Calculated properties

* ordered ZnSe0.5Te0.5 (R-3m): DFT (PBEsol) formation energy -0.27 eV/atom
* copper indium sulfide (P3m1): PET-MAD-S 1.6 (machine-learned potential) volume 21.2 Å³/atom [lab value: CuInS2 (I-42d): volume 21.04 Å³/atom (diffraction)]
* ordered W0.5Mo0.5S2 (P-6m2), -2% strain applied along the [11-20] axis: PET-OMAD-S+D3(BJ) (machine-learned potential) (remark: without LO-TO splitting) highest zone-center phonon 474 cm-1
* ordered Ba0.5Sr0.5Au5 (P6/mmm), -0.8% strain applied along the [0001] axis: PBEsol+D3(BJ) density of states within about 0.4 eV of the Fermi level 0.380 states/eV per atom